orthorhombic GaRh3Se5 (gallium rhodium selenide) (#31) by HSE06 -> computed band gap Eg 0.41 eV
orthorhombic FrFeF4 (francium iron fluoride) (#51) by r2SCAN+U fit to orders, Monte Carlo -> Néel temperature TN from a fit to the energies of magnetic orderings 183 K
orthorhombic LuOCl (#59) by HSE06 -> computed lowest direct bandgap 6.66 eV
Mg3PCl3 (Pm-3m) by r2SCAN+rVV10 -> E_form -1.68 eV atom⁻¹
scheelite-type LuAsO4 by HSE06 -> computed band gap Eg 5.93 eV
NiAs-type VTe by r2SCAN -> mean atomic volume 22.9 Å3/atom; vs observed: volume 20.61 Å³/atom (diffraction)
tetragonal Na2Cd2O3 (sodium cadmium oxide) (#109) by r2SCAN+U -> magnetic moment 0.00 μ_B/atom
monoclinic Rb4Ni3F12 (rubidium nickel fluoride) (#10) by r2SCAN+U (remark: the magnetic order is undecided) -> largest local moment 1.73 μ_B, volume magnetization μ0M 0.15 T, energy gain of the FM state over the most stable alternative spin configuration 0.0 meV per magnetic atom